Task: estimate the DFT-r2SCAN result for YFeC [P4/mmm].
Answer: mean atomic volume 16 A^3/atom

Task: estimate the r²SCANh result for Mg3AlN3 [R3m].
Answer: mean atomic volume 12 A^3/atom

Task: estimate the r²SCAN+U+rVV10 result for MoSiI2Br5 [P21].
Answer: mean atomic volume 35 A^3/atom

In experiments on RbAuTe (Pmma), the volume is 36.20 Å³/atom (diffraction).
Task: estimate the DFT-r2SCAN result for RbAuTe [Pmma].
Answer: mean atomic volume 37 A^3/atom

Task: estimate the DFT-r2SCAN result for RbRuBrF5 [P21/m].
Answer: mean atomic volume 20 A^3/atom

Q: What does r²SCAN+rVV10 give for Cu3PSeS3 [Pc]?
A: The mean atomic volume is 18 A^3/atom.

Q: What does r²SCAN+rVV10 give for PbTaO4 [C2/c]?
A: The mean atomic volume is 13 A^3/atom.

Q: What does DFT-PBE give for Eu2O(O2)2 [P-3m1]?
A: The mean atomic volume is 15 A^3/atom.

Q: What does DFT-r2SCAN give for ZrFeSb [Pnma]?
A: The mean atomic volume is 19 A^3/atom.

Task: estimate the r²SCAN+rVV10 result for CsLa2Br5 [I4/mcm].
Answer: mean atomic volume 33 A^3/atom

Q: What does DFT-r2SCAN give for V2Ni7Ge [C2/m]?
A: The mean atomic volume is 11 A^3/atom.

Task: estimate the DFT-r2SCAN result for NaYHg4O4 [C2/m].
Answer: mean atomic volume 18 A^3/atom

Q: What does r²SCAN+D4 give for ZrV2H4 [I41/a]?
A: The mean atomic volume is 8 A^3/atom.

Task: estimate the r²SCAN+rVV10 result for Pb6MgGe7O21 [R-3].
Answer: mean atomic volume 14 A^3/atom

Task: estimate the DFT-r2SCAN result for LiCaRh4B4 [F222].
Answer: mean atomic volume 14 A^3/atom

Q: What does DFT-r2SCAN give for LiBH4 [P63mc]?
A: The mean atomic volume is 8 A^3/atom.

Experiment gives SrBe2N2 (I4/mcm) a volume of 11.93 Å³/atom (diffraction).
Task: estimate the DFT-r2SCAN result for SrBe2N2 [P4/mbm].
Answer: mean atomic volume 12 A^3/atom

Task: estimate the r²SCAN+U result for ferrous iodide (FeI2) [C2/m].
Answer: mean atomic volume 34 A^3/atom

Q: What does DFT-r2SCAN give for SrAuSn3 [I4mm]?
A: The mean atomic volume is 28 A^3/atom.

Q: What does r²SCAN+rVV10 give for PtClF [P21]?
A: The mean atomic volume is 18 A^3/atom.

Q: What does DFT-r2SCAN give for BaSr2MgSi2O8 [P-3m1]?
A: The mean atomic volume is 13 A^3/atom.

Task: estimate the r²SCAN+U result for Ca2NiMnO6 [R3].
Answer: mean atomic volume 11 A^3/atom

Task: estimate the r²SCAN+U result for bismuth nickel manganese oxide (Bi2NiMnO6) [R3].
Answer: mean atomic volume 12 A^3/atom

Task: estimate the DFT-PBEsol result for AcSnN [C2/m].
Answer: mean atomic volume 24 A^3/atom

Task: estimate the rev-vdW-DF2 result for GaTeCl7 [P3].
Answer: mean atomic volume 33 A^3/atom

Q: What does r²SCAN+U give for FeBPO4(OH)2 [P3221]?
A: The mean atomic volume is 10 A^3/atom.

Experiment gives SnO2 (P42/mnm) a volume of 11.91 Å³/atom (diffraction).
Q: What does DFT-HSE06 give for SnO2 [Imm2]?
A: The mean atomic volume is 12 A^3/atom.

Task: estimate the DFT-r2SCAN result for Ti2TcOs [Fm-3m].
Answer: mean atomic volume 15 A^3/atom

Task: estimate the DFT-PBE result for Heusler LiNi2Ge [Fm-3m].
Answer: mean atomic volume 11 A^3/atom

In experiments on PbSc2S4 (Pnma), the volume is 21.40 Å³/atom (diffraction).
Q: What does HSEsol give for PbSc2S4 [Pnma]?
A: The mean atomic volume is 21 A^3/atom.

In experiments on Cs2CrO4 (Pnma), the volume is 20.71 Å³/atom (diffraction).
Task: estimate the DFT-PBE result for caesium chromate (Cs2CrO4) [C2/m].
Answer: mean atomic volume 23 A^3/atom

As measured, NaAsS2 (P21/c) has a volume of 23.00 Å³/atom (diffraction).
Task: estimate the DFT-PBE result for NaAsS2 [C2/c].
Answer: mean atomic volume 23 A^3/atom